First-principles data

Within LAK, Hg2ZnTe3 (I-4m2, no. 119) is found to have a volume of 35.2 Å³ per atom.

AuCu3-type YIn3 (Pm-3m) was studied in DFT-LDA, where its electronic density of states near the Fermi level (within about 0.2 eV) equals 0.437 states/eV per atom and its mean carrier speed at the Fermi energy equals 7.428 10⁵ m/s.

Within DFT (PBE), zinc blende aluminum phosphide (F-43m, no. 216) is found to have an isotropic Poisson ratio (VRH) of 0.261, a longitudinal sound velocity v_l (polycrystalline) of 7.951 km s⁻¹, a transverse elastic wave velocity in the polycrystal of 4.525 km s⁻¹ and a Debye characteristic temperature from elastic data of 544.0 K. Measurements on AlP (F-43m) find a Debye temperature of 687 K (300 K).

Within DFT (PBEsol), HAlO2 (Pmn2_1, no. 31) (+3% equibiaxial strain in (001)) is found to have a longest Al–X distance (X = first-shell neighbor) of 2.016 Å and a strain perpendicular to the (001) plane of -1.181 %.

Within MACE-MPA-0 (machine-learned potential), tantalum diarsenide (I4/mmm, no. 139) is found to have a frequency of the lowest Γ-point optical mode (negative values denote imaginary frequencies) of 117.3 cm⁻¹.

Within vdW-DF-C09, Sr2ZnN2 (I4/mmm, no. 139) is found to have an average electron effective mass of 0.33 m_0.

Within DFT (PBEsol), B1 barium telluride is found to have a volume of 41.9 Å³ per atom. In the lab, it shows a volume of 42.62 Å³/atom (diffraction).

SrMg2N2 (P-3m1, no. 164) (uniaxially strained by +1.6% along [11-20]) was studied in PET-MAD-S 1.6 (machine-learned potential), where its volume equals 14.6 Å³ per atom.

ScAuC (P6_3mc, no. 186) was studied in PET-OMat-S (machine-learned potential), where its volume equals 15.3 Å³ per atom.

BaAuSF (P4/nmm, no. 129) was studied in DFT (PBEsol), where its ΔH_f equals -1.94 eV/atom.

BeZnS2 (P3m1, no. 156) (uniaxially strained by +2% along [0001]) was studied in DFT (PBEsol), where its longitudinal sound velocity v_l (polycrystalline) equals 6.421 km s⁻¹, its transverse elastic wave velocity in the polycrystal equals 3.626 km s⁻¹ and its Debye characteristic temperature from elastic data equals 468.4 K.

Within GW (G0W0 from PBE), cadmium telluride (+1.5% equibiaxial strain in (001)) is found to have a calculated band gap of 1.33 eV. As measured, unstrained CdTe (cubic, F-43m) has a band gap of 1.45 eV.

Within vdW-DF, MoRuN (P4/nmm) (on the lattice of TaRuN) is found to have an electronic density of states near the Fermi level (within about 0.2 eV) of 0.894 states/eV per atom.

Within DFT (PBEsol), NaNCO (R3m) is found to have an average electron effective mass of 0.65 m_0.

Within DFT (PBEsol), LaIr2Si2 (I4/mmm) is found to have a B_0 of 166 GPa.

aluminum arsenide was studied in PBE+D3 (remark: doubtful), where its average electron effective mass equals 0.32 m_0. Experiment gives AlAs (F-43m) an electron mass of 0.35 m_e (density-of-states, approximate).

magnesium germanium arsenide (P3m1, no. 156) was studied in DFT (PBE), where its volume equals 26.2 Å³ per atom.

TaNbC2 (P-3m1) was studied in DFT (PBEsol) (remark: without LO-TO splitting), where its ω_max(Γ) equals 622 cm⁻¹.

Within DFT (PBEsol), tantalum carbide (P-62m, no. 189) (fixed TaN cell) is found to have a calculated band gap of 0.00 eV.

Within PET-OMat-S (machine-learned potential), LaIrSi3 (I4mm, no. 107) (-1% equibiaxial strain in (001)) is found to have a volume of 18.0 Å³ per atom. In experiments on unstrained LaIrSi3 (I4mm), the volume is 18.04 Å³/atom (diffraction).

GaAlSb2 (R-3m, no. 166) was studied in DFT (PBEsol), where its volume equals 23.2 Å³ per atom.

YAg (R-3m, no. 166) was studied in DFT (PBEsol), where its transverse elastic wave velocity in the polycrystal equals 2.117 km s⁻¹ and its Debye characteristic temperature from elastic data equals 248.2 K.

wurtzite BP (P63mc) (at 2 GPa) was studied in DFT (PBEsol), where its B_0 equals 177 GPa. Measurements on BP (F-43m) at ambient pressure find a bulk modulus of 173 GPa.

Within r2SCAN meta-GGA, zirconium difluoride (I4/mmm, no. 139) is found to have a volume of 12.7 Å³ per atom.